{"formula": "C22H14N2", "sg": "P21/c", "case": "pressurized to 2 GPa", "observed": "C22H14N2 (P21/c) at ambient pressure: volume 9.59 Å³/atom (293 K, diffraction)", "xc": "HSE06+D3", "volume per atom [Å³ per atom]": 8.4}
{"formula": "ordered In0.2Ga0.8P0.4As0.6", "sg": "Imm2", "case": "under uniaxial strain of -3% in the [010] direction, other dimensions fixed", "xc": "PET-OMat-S (machine-learned potential)", "energy relative to the unstrained structure [meV/atom]": 8.453, "tension-positive uniaxial stress [GPa]": -3.944}
{"formula": "K3BSb2", "sg": "C2/c", "case": "on the lattice of K3BAs2", "xc": "r2SCAN", "hole effective mass (harmonic mean over directions) [m_0]": 0.611}
{"formula": "β-Al2TiO5", "sg": "Cmcm", "case": "+2% uniaxial strain along [001], other dimensions held", "xc": "MACE-MPA-0 (machine-learned potential)", "energy relative to the unstrained structure [meV/atom]": 3.008, "tension-positive uniaxial stress [GPa]": 4.424}
{"formula": "Al2B2P3N", "sg": "P3m1", "xc": "PET-OMAD-S (machine-learned potential)", "heat of formation [eV atom⁻¹]": -0.50}
{"formula": "Ta5Pb2C3", "sg": "R-3m", "xc": "r2SCAN", "volume per atom [Å³ per atom]": 15.2}
{"formula": "C14H14N4O4", "sg": "P-1", "case": "pressurized to 2 GPa", "xc": "LDA", "remark": "doubtful", "hole effective mass (harmonic mean over directions) [m_0]": 7.361}
{"formula": "Ag2CuAl", "sg": "P4/mmm", "case": "at the lattice parameters of Ni2CuAl", "xc": "r2SCAN", "bulk elastic modulus [GPa]": 456}